First-principles data

At the DFT-PBE level, Ge2Bi2Te5 (space group Cm, no. 8) shows a formation energy from the elements of -0.11 eV per atom. Experiment gives Ge2Bi2Te5 (P-3m1) a formation enthalpy of -210 kJ/mol (powder, 298 K, EMF of concentration cells).
According to DFT (LDA), tin cadmium oxide (SnCdO2) (space group P4/nmm, no. 129) has a formation energy from the elements of -1.28 eV per atom.
At the DFT (r2SCAN) level, MgZnSSe (space group P3m1, no. 156) shows a formation energy from the elements of -1.22 eV per atom.
According to MACE-MPA-0 (machine-learned potential), SnGeO4 (space group P-3m1) (remark: doubtful: it includes the strain energy of another functional's geometry) has a formation energy from the elements of -1.57 eV per atom.
At the DFT-PBE level, Sr2Zr2SSe5 (space group Amm2) shows a formation energy from the elements of -1.51 eV per atom.
At the DFT-PBEsol level, zinc mercury sulfide (Zn5HgS6) (space group P3m1, no. 156) shows a formation energy from the elements of -0.70 eV per atom.
At the DFT (r2SCAN) level, PdNi3Ge4 (space group Pm) (remark: doubtful: it includes the strain energy of another functional's geometry) shows a formation energy from the elements of -0.29 eV per atom.
According to PBE+D3(BJ), Ca2ZnCl6 (space group C2/m) has a formation energy from the elements of -2.06 eV per atom.